DFT results

TaZrC2 [P4/mmm] | DFT (PBEsol) | (ρλ)_ab: 10.10 10⁻¹⁶ Ω m² | out-of-plane (c-axis) ρλ product: 9.268 10⁻¹⁶ Ω m²
AlBNP [P3m1], -0.5% uniaxial strain along [11-20] | DFT-LDA | electron effective mass: 0.42 m_0
fcc rhodium | DFT (PBEsol) | Γ-point frequency of the computational cell's topmost phonon branch: 237.2 cm⁻¹ | isotropic Poisson ratio (VRH): 0.254 | speed of sound (longitudinal, polycrystalline): 6.468 km s⁻¹ | polycrystalline transverse sound velocity: 3.712 km s⁻¹ | Debye temperature (elastic): 515.7 K; vs experimental value: Poisson's ratio 0.26 (fcc), longitudinal speed of sound 6 km/s, transverse speed of sound 3470 m/s, Debye temperature 480 K (fcc)
ZrVC2 [P4/mmm, No. 123] | DFT (PBEsol) | theoretical density: 6.365 g/cm^3 | mean nearest-neighbor separation: 2.190 Å | lattice parameter along the a axis: 3.146 Å | lattice constant c: 4.379 Å | mean distance between the zirconium site and the 6 closest atoms: 2.213 Å
TiSiC2 [P-4m2, No. 115] | DFT (PBEsol) | formation enthalpy: 0.0 eV per atom
face-centered cubic platinum | DFT-LDA | second-order elastic constant C44: 95.56 GPa | intraband plasma frequency ωp (isotropic average): 9.107 eV | product of resistivity and electron mean free path, averaged over directions: 3.367 10⁻¹⁶ Ω m² | isotropic Poisson ratio (VRH): 0.392 | speed of sound (longitudinal, polycrystalline): 4.291 km s⁻¹ | polycrystalline transverse sound velocity: 1.812 km s⁻¹; vs experimental value: C44 76.5 GPa (fcc), plasma energy 5.15 eV (Drude fit by eye to infrared optical constants), Poisson's ratio 0.38 (fcc), longitudinal speed of sound 3.96 km/s (polycrystal, 293 K), transverse speed of sound 1.67 km/s (polycrystal, 293 K)
Ti3Ni2 [P-3m1, No. 164] | r2SCAN meta-GGA | DOS within ~0.2 eV of EF: 0.795 states/eV per atom | spin polarization near EF: 48.20 % | max. atomic spin moment ms: 0.799 μB
cubic K3Bi [Fm-3m] | MACE-MPA-0 (machine-learned potential) | volume: 40 Å³ per atom; vs experimental value: K3Bi (P63/mmc): volume 45.17 Å³/atom (diffraction)